Calculated properties

crystal  space group  case  functional  remark  result  lab value
tetragonal MnPd8  I4/mmm  spins alternating (110) planes  PBEsol  -  D_calc 11.59 g/cc; average nearest-neighbour interatomic distance 2.707 Å  -
rhombohedral Co6Ni3Ti2W  R3m  -  SevenNet-l3i5 (machine-learned potential)  without LO-TO splitting  ω_max(Γ) 290 1/cm  -
Y2Pd6Al  C2/m  -  SG4  -  calculated bandgap energy 0.0 eV  -
orthorhombic C6H11NO2  Pna21  -  rVV10  doubtful  reciprocal of the direction-averaged inverse hole effective mass 2.260 m0  -
La3Al15Hf5O37  Cc  -  SCAN+rVV10  doubtful: the cells may differ in a second way, such as a distortion that only some of them made, so their differences needn't come from the stated change  calculated direct gap Eg,dir 4.545 eV  -
NpBr3  P63/m  -  r2SCAN  -  cell volume per atom 30 Å³/atom  volume 29.73 Å³/atom (diffraction)
MgBe2Zn2S5  R3m  R3m order with 40% unlike pairs  CHGNet 0.3.0 (machine-learned potential)  -  energy per atom referenced to the R3m-ordered phase with 20% unlike pairs -5.192 meV atom⁻¹  -
monoclinic AsSbTe3  P21/m  -  r2SCAN  -  cell volume per atom 33 Å³/atom  -
rhombohedral CsDySe2  R-3m  -  PBEsol  -  avg. Fermi velocity vF 0.433 10⁵ m/s; spin polarisation near the Fermi level -99.77 %; largest atomic spin magnetic moment 4.798 μ_B  -
hexagonal Ba9C9SeTe2  P-62m  -  DD-PBE0  -  calculated direct gap Eg,dir 1.814 eV  -
hexagonal AlC3Hf4  P63/mmc  -  r2SCAN  -  a 3.281 Å; c lattice constant 24.89 Å; D_calc 11.12 g/cc; average nearest-neighbour interatomic distance 2.347 Å; distance from carbon to the closest atom in its first coordination shell 2.223 Å; first-shell C bond distance (max.) 2.377 Å  -
trigonal Hg3S2Se2Zn  P3m1  +1% uniaxial strain along [1-100]  PBEsol  -  E(ε) − E(0) 0.266 meV atom⁻¹; uniaxial stress (+ tensile, − compressive) 0.397 GPa  -
tetragonal BrCl5Cs2Sn  I4mm  -  PET-MAD-S 1.6 (machine-learned potential)  -  single-crystal elastic constant C44 8.29 GPa; νH 0.273; polycrystalline longitudinal sound velocity 2.338 km/s; transverse sound velocity vt of the polycrystalline aggregate 1.307 km/s; Debye temperature from elastic wave velocities 135.4 K  -
trigonal Ac2Cl2SeTe  P-3m1  -  PBEsol  -  single-crystal elastic constant C13 33.45 GPa; single-crystal elastic constant C33 62.16 GPa; single-crystal elastic constant C44 21.40 GPa; νH 0.374  -
monoclinic Ni3Si4  C2/m  +2.4% biaxial strain in the (010) plane  r2SCAN  doubtful  E(ε) − E(0) 12.43 meV atom⁻¹  -
orthorhombic CaO4Sr3  Cmmm  -  mTASK  doubtful  effective mass of electrons 0.55 m0  -
Y3ScGeBiS2  Pm  -  optB88-vdW  -  DOS within ~0.2 eV of EF 0.308 states/eV per atom  -
GeTeF6  R-3  at 15 GPa  mTASK  -  reciprocal of the direction-averaged inverse hole effective mass 0.603 m0  -
monoclinic Mo2Se3Te3Ti  Cm  -  LDA  -  DOS within ~0.2 eV of EF 0.347 states/eV per atom  -
Sr3Zr2O7  I4/mmm  -  r2SCAN  -  calculated direct gap Eg,dir 3.966 eV  -
L10 AuCu  -  -  HSE06  -  DOS within ~0.2 eV of EF 0.239 states/eV per atom  -
rhombohedral Ag2La4MgZn  R-3m  -  PET-OMat-S (machine-learned potential)  -  lowest optical phonon frequency at Γ (imaginary shown as negative) 41.36 1/cm  -
tetragonal Al4AuCuZr6  I4/mmm  -  PBEsol  -  cell volume per atom 18 Å³/atom  -
tetragonal Al4As2GaSb3  I-4m2  -1.5% biaxial strain in the (001) plane, other dimensions held  r2SCAN  -  reciprocal of the direction-averaged inverse hole effective mass 0.208 m0; E(ε) − E(0) 5.511 meV atom⁻¹; average in-plane stress (σxx + σyy)/2 (tensile > 0) -2.245 GPa  -